Crystal  Symmetry  System  Theory  Remark  Result  experimental value
Sr2LaFe3O9  #164  -  SCAN  -  N(E) within ~0.4 eV of E_F 0.223 states/eV per atom; spin polarization near E_F -10.88 %; largest single-site spin moment (m_max) 3.497 μ_B  Sr2LaFe3O9 (P-3c1): ordered moment 2.53 μB (for Fe, 5 K, neutron powder diffraction)
MnHfAs2  #164  substitutional silicon impurity at the arsenic site (next to 3 Hf and 3 Mn), 1/16 substitution  r2SCAN  -  N(E) within ~0.4 eV of E_F 0.318 states/eV per atom; spin polarization near E_F 2.59 %; largest single-site spin moment (m_max) 4.158 μ_B  -
orthorhombic copper germanium selenide  -  substitutional titanium impurity at the copper site, 1/10 substitution  r2SCAN  -  N(E) within ~0.4 eV of E_F 0.214 states/eV per atom; spin polarization near E_F 22.96 %; net μ_spin per cell 1.577 μ_B; largest single-site spin moment (m_max) 1.174 μ_B  -
YCuAl2  #12  neutral aluminum vacancy, periodic cell with 36 atoms  LDA  -  N(E) within ~0.4 eV of E_F 0.553 states/eV per atom  -
WMoIrRh  #47  neutral tungsten vacancy, periodic cell with 32 atoms  HSE06  -  N(E) within ~0.4 eV of E_F 0.500 states/eV per atom  -
Zr2TiNb3N6  #156  neutral nitrogen vacancy (site 5 of 6), periodic cell with 48 atoms  HSE06  -  N(E) within ~0.4 eV of E_F 0.275 states/eV per atom  -
NbWMoCo5  #38  neutral cobalt vacancy (site 1 of 3), periodic cell with 32 atoms  r2SCAN  doubtful  N(E) within ~0.4 eV of E_F 0.877 states/eV per atom; spin polarization near E_F -11.49 %; net μ_spin per cell 13.1 μ_B; largest single-site spin moment (m_max) 1.591 μ_B  -
FeCo5Ge3  #193  -  PBEsol  -  N(E) within ~0.4 eV of E_F 1.027 states/eV per atom; spin polarization near E_F -27.33 %; largest single-site spin moment (m_max) 2.449 μ_B  -